Simulation summary

| Compound | Space group | Case | measured | Theory | Remark | Result |
|---|---|---|---|---|---|---|
| Sr₁₂GdBi₁₀Cu₁₂ScS₃₆ | No. 6 | - | - | r²SCAN | - | V/N 22.2 Å3/atom |
| Sc₁₁Tl₂B₂₀ | No. 187 | - | - | r²SCAN | - | average surface energy of the equilibrium crystal shape 0.88 J m⁻²; surface area fraction of the dominant form on the equilibrium crystal shape 77 %; flatness of the Wulff construction 6.35; elongation of the Wulff polyhedron 1; energy of formation for a particle 5 nanometres in size -0.683 eV/atom |
| Sc₅Ge₃ | No. 193 | (0001)-oriented surface | - | r²SCAN | - | electron work function 2.63 eV |
| KAlAs₂S₅ | No. 1 | (1-32)-oriented surface | - | r²SCAN | may be polar | specific surface energy 0.29 J m⁻² |
| TaSbO₄ | No. 60 | - | TaSbO4 (Pnna): volume = 13.37 Å³/atom (diffraction) | r²SCAN | - | V/N 14.1 Å3/atom |
| Rb₂In₄Se₇ | No. 159 | - | - | HSE06 | - | calculated minimum vertical gap between the valence and conduction bands 1.74 eV |
| B₂O₃ | No. 176 | - | B2O3 (amorphous): Young's modulus = 17 GPa; B2O3 (amorphous, glass): shear modulus = 6.7 GPa (ultrasonic) | r²SCAN | - | modulus of rigidity (G) 25 GPa; Young's modulus 59 GPa |
| Li₂WO₄ | No. 2 | - | Li2WO4 (trigonal, R-3): formation enthalpy = -2.375 eV/atom | r²SCAN | - | E_form -2.40 eV/atom |
| ScB₃C₃ | No. 167 | (0001)-oriented surface | - | r²SCAN | - | specific surface energy 1.61 J m⁻² |
| Ba₂Sr₂ZrW₃O₆N₆ | No. 9 | - | - | r²SCAN+rVV10 | - | V/N 13.9 Å3/atom |
| AgCuI₂ | No. 122 | (100)-oriented surface | - | r²SCAN | - | specific surface energy 0.14 J m⁻² |
| MgGa2N2 | P63/mmc | - | - | r²SCAN | - | net magnetization 0.00 μB/atom |
| Zr₂N₂Te | No. 164 | - | - | r²SCAN | - | modulus of rigidity (G) 72 GPa; Young's modulus 185 GPa |
| Pb₅Cd₃S₈ | No. 166 | - | - | r²SCAN+rVV10 | - | E_form -0.67 eV/atom |
| ordered Cs₀.₅Rb₀.₅InTe₂ | No. 125 | - | - | r²SCAN+rVV10 | - | D_calc 5.31 g/cm³; formation energy ΔEcp relative to the most competing phases 3 meV/atom; cohesive energy of the solid 3.02 eV/atom |
| Tl₄Ag₃AuTi₂Te₈ | No. 16 | - | - | r²SCAN+rVV10 | - | V/N 31.2 Å3/atom |